Calculated properties

With GFN1-xTB (tight binding), we obtain for As(P) in zinc-blende boron phosphide (site fraction 1/16) a computed largest energy gap near the Fermi level of 2.035 eV and a computed ε(lowest unoccupied) − ε(highest occupied) of 2.035 eV. In the lab, undoped BP (F-43m) shows a band gap of 2.0 eV (298 K).
With PBE0, we obtain for BN [P-6m2] a computed largest energy gap near the Fermi level of 6.405 eV and a computed ε(lowest unoccupied) − ε(highest occupied) of 6.405 eV. In experiments on it, the optical gap is 6.04 eV (deep-UV cryogenic micro-photoluminescence of the exciton).
Calculations on Si6Sn3GeC2 [P3] with GGA-PBEsol yield a computed largest energy gap near the Fermi level of 0.472 eV and a computed ε(lowest unoccupied) − ε(highest occupied) of 0.472 eV.
With r²SCAN+rVV10, we obtain for As(S) (site 2 of 4) in WMoSe2S2 [P3m1] (site fraction 1/12) a computed largest energy gap near the Fermi level of 0.292 eV and a computed ε(lowest unoccupied) − ε(highest occupied) of 0.000 eV. Measurements on WMoSe2S2 (alloy, P63/mmc) find an optical gap of 1.74 eV (nanostructure, UV-Vis absorbance).
Calculations on Zn3InAlO6 (zinc indium aluminum oxide) [R3m] with PBEsol0 yield a computed largest energy gap near the Fermi level of 3.737 eV and a computed ε(lowest unoccupied) − ε(highest occupied) of 3.737 eV.
Calculations on Sn3Ge3N8 [R-3m] with PBEsol0 yield a computed largest energy gap near the Fermi level of 2.459 eV and a computed ε(lowest unoccupied) − ε(highest occupied) of 2.459 eV.
Calculations on a neutral Zn-on-W antisite in Ba2ZnWO6 [Fm-3m] (40-atom cell) with HSE yield a computed largest energy gap near the Fermi level of 3.701 eV and a computed ε(lowest unoccupied) − ε(highest occupied) of 0.000 eV.
Calculations on V(Sc)^0 (site 1 of 2) in GeSc2Te4 [I-4m2] (35-atom supercell) with GGA-PBE yield a computed largest energy gap near the Fermi level of 0.496 eV and a computed ε(lowest unoccupied) − ε(highest occupied) of 0.000 eV.
Calculations on CuI [P3m1] with r²SCAN+D3(BJ) yield a computed largest energy gap near the Fermi level of 2.089 eV and a computed ε(lowest unoccupied) − ε(highest occupied) of 2.089 eV. Experimentally, CuI (F-43m) has a band gap of 2.95 eV (298 K).
With HSE, we obtain for Se(Hg)^0 in Cd2HgS2Se [P3m1] (+1.6% biaxial strain in the (0001) plane of the ordered structure, 24-atom supercell) a computed largest energy gap near the Fermi level of 1.261 eV and a computed ε(lowest unoccupied) − ε(highest occupied) of 1.261 eV.
With vdW-DF-C09, we obtain for Ni substituting for Mg in Mg2VBr6 [P-31m] (1 in 6) (remark: doubtful: the moment doesn't fit the electron count, so bands are partly filled on this k-mesh) a computed largest energy gap near the Fermi level of 0.901 eV and a computed ε(lowest unoccupied) − ε(highest occupied) of 0.000 eV.
With PBE+D3(BJ), we obtain for Al(Sn) in a sheet of ZnSnBr6 (zinc tin bromide) (site fraction 1/4) (remark: doubtful: the result may have an error that comes from the set-up or the analysis) a computed largest energy gap near the Fermi level of 2.169 eV.